DFT results

At the r²SCAN level, W9C (Pmn21, #31) shows a calculated band gap of 0.00 eV.
According to HSE06, Al12W5O33 (R-3c, #167) has a calculated band gap of 3.85 eV.
At the HSE06 level, Bi3Sb5Te2Se7S3 (P21/m, #11) shows a calculated band gap of 0.71 eV.
At the HSE06 level, RbSbO3 (Pn-3, #201) shows a calculated band gap of 3.62 eV.
According to r2SCAN+rVV10, CuAsF5 (P21/m, #11) has a calculated band gap of 1.08 eV.
At the PBEsol level, CrNiSi (Pnma, #62) shows a calculated band gap of 0.00 eV.
At the r²SCAN level, Cu8O11 (Fdd2, #43) shows a calculated band gap of 0.00 eV.
According to r²SCAN, LiCuMn3Se4 (P-43m, #215) has a calculated band gap of 1.76 eV.
At the HSE06 level, Fe3Ga5O12 (P-3m1, #164) shows a calculated band gap of 3.12 eV.
At the HSE06 level, Sr3PbSe4 (Pm-3m, #221) shows a calculated band gap of 1.79 eV.
At the r2SCAN+rVV10 level, phosphorus (C2/m, #12) shows a calculated band gap of 0.00 eV. Measurements on P (orthorhombic black phosphorus (A17), Cmce) find a band gap of 0.35 eV.
At the HSE06 level, strontium bromide (P42/mnm, #136) shows a calculated band gap of 5.62 eV.
At the HSE06 level, ordered ZnSe0.5S0.5 (Pna21, #33) shows a calculated band gap of 2.83 eV.
At the HSE06 level, CuAl2PN4 (I-42m, #121) shows a calculated band gap of 2.99 eV.
According to r²SCAN, Sc2MoN4 (P3m1, #156) has a calculated band gap of 0.00 eV.
At the HSE06 level, HgZnF4 (P2/c) shows a calculated band gap of 3.82 eV.
According to HSE06, HgAs2S4 (P1) has a calculated band gap of 2.47 eV.
At the HSE06 level, cupric oxide (P42/m, #84) shows a calculated band gap of 2.66 eV.
At the DD-r2SCANH level, CaC2 (P2/m) shows a calculated band gap of 1.93 eV.
According to r²SCAN, FeBe2B2 (Pnnm, #58) has a calculated band gap of 0.00 eV.
At the HSE06 level, Cs4AuSn3 (I-4, #82) shows a calculated band gap of 1.46 eV.
According to an optimally tuned hybrid with spin-orbit coupling, RbPO3 (Cmcm) has a calculated band gap of 8.61 eV.
According to r2SCAN+rVV10, SnS3 (P21/m, #11) has a calculated band gap of 0.88 eV.
At the HSE06 level, SrZr(BO3)2 (R-3) shows a calculated band gap of 6.50 eV.